Computed values

Calculations on S2Zr (Fm-3m, #225) with LDA yield an average electron speed at the Fermi level of 3.429 10⁵ m/s. With vdW-DF-cx, we obtain for Si4GeSn3 (Cm) (remark: doubtful: it includes the strain energy of another functional's geometry) a formation energy per atom of 0.14 eV per atom. With GGA-PBE, we obtain for TiAl3-type Pd3V (remark: not the ground state) a density of 10.48 g/cm³, an average nearest-neighbor distance ⟨dNN⟩ of 2.737 Å, a lattice parameter along the a axis of 3.871 Å, a c of 7.830 Å and an average distance from the Pd site to its 12 nearest neighbors of 2.748 Å. As measured, it has a = 3.847, c = 7.753 Å (D022). With SevenNet-0 (machine-learned potential), we obtain for alpha-Ga (remark: doubtful: it relaxed to a cell whose proportions differ from the given one's by over 8%) a lowest zone-centre optic mode frequency (negative when imaginary) of 56.23 cm-1. With HSE, we obtain for S2Se6SiSn3 (P-3m1, #164) (at the lattice parameters of Sn3GeS2Se6) a calculated band gap Eg of 0.96 eV. Calculations on S3Se5Sn3Ti (P3m1, #156) with HSE03 yield a calculated band gap Eg of 0.83 eV. With Tersoff (force field), we obtain for SiO2 (C2) (-1% biaxial strain in the (001) plane) an average volume per atom of 18.5 Å³/atom. Measurements on unstrained SiO2 (P3221) find a volume of 12.54 Å³/atom (diffraction). Calculations on BN (P-6m2, #187) (biaxially strained by -2.4% in the (0001) plane) with GW (G0W0 from PBE) yield a calculated Eg^dir of 6.366 eV. When BN (hexagonal layered, P63/mmc) is measured, the smallest direct gap is 6.36 eV (film, 300 K, photocurrent excitation spectroscopy). Calculations on ordered MoS1.5Se0.5 (P3m1, #156) with HSEsol yield a calculated band gap Eg of 0.00 eV. In experiments on MoS1.5Se0.5 (alloy, P63/mmc), the optical gap is 1.79 eV (1 layer, photoluminescence). With LDA, we obtain for La3Ni2B2N3 (I4/mmm) (-2.4% biaxial strain in the (001) plane) a calculated band gap Eg of 0.00 eV. When unstrained La3Ni2B2N3 (I4/mmm) is measured, the band gap is 0 eV (a metal, no gap). Calculations on MgZnSe2 (Cm) (-0.8% biaxial strain in the (100) plane) with r²SCAN yield a lattice parameter along the a axis of 7.172 Å, a b of 12.22 Å, a c of 6.641 Å, a density of 4.239 g/cm³, an average nearest-neighbor distance ⟨dNN⟩ of 2.476 Å and a shortest Zn–neighbor distance in the first coordination shell of 2.440 Å. With GGA-PBE, we obtain for fluorite O2Ti (remark: without LO-TO splitting) a top zone-centre optical mode of 562 cm-1. When O2Ti (rutile, P42/mnm) is measured, the highest zone-centre phonon is 826 cm⁻¹ (Raman-active B2g mode). With PET-MAD-S 1.6 (machine-learned potential), we obtain for CN4Ta2Zr3 (I4/mmm, #139) an elastic modulus C11 of 402.8 GPa, an elastic modulus C12 of 226.1 GPa, an elastic modulus C13 of 103.5 GPa, an elastic modulus C33 of 482.6 GPa and an elastic modulus C44 of -482.6 GPa. With GGA-PBE, we obtain for Ga3O6Sc (Cm, #8) an average volume per atom of 11.6 Å³/atom. With rev-vdW-DF2, we obtain for Au3In4Sn (P4mm) (remark: doubtful: it includes the strain energy of another functional's geometry) a formation energy per atom of -0.05 eV per atom. With SCAN, we obtain for Fe3NNi (Pm-3m, #221) (external pressure of 6 GPa) (remark: doubtful) a DOS(EF) of 0.675 states/eV per atom. With PET-OMAD-S (machine-learned potential), we obtain for Ge2PbSi (P3m1, #156) a lowest zone-centre optic mode frequency (negative when imaginary) of 18.27 cm-1. With PET-OMat-S (machine-learned potential), we obtain for 6H-ZnS (P63mc) a bulk modulus K of 70 GPa. When ZnS (β, F-43m) is measured, the bulk modulus is 76.6 GPa. Calculations on Ba2O9SrTi3 (P4/mmm, #123) (+0.5% strain applied along the [001] axis) with HSE yield a calculated band gap Eg of 3.13 eV. Calculations on NaNbO3 (Amm2, #38) (-1% strain applied along the [010] axis) with HSE06@PBE yield a calculated Eg^dir of 4.818 eV. In experiments on unstrained NaNbO3 (Pbcm), the smallest direct gap is 4.45 eV (295 K, spectroscopic ellipsometry). Calculations on ordered AlSe0.5S0.5 (R3m, #160) with PET-MAD-S 1.6+D3(BJ) (machine-learned potential) yield an elastic modulus C44 of 11.28 GPa and a polycrystalline Poisson's ratio ν (Hill average) of 0.258. With GGA-PBEsol, we obtain for PbGe (F-43m) an average volume per atom of 31.6 Å³/atom. Calculations on Sn2Ge2SeS2Te (Pm) (+1.6% uniaxial strain along [001]) with LDA yield a me* of 0.44 m_e. With GGA-PBEsol, we obtain for HfNW (Cm, #8) a mean density of states in a window of roughly ±0.2 eV centred on EF of 0.318 states/eV per atom.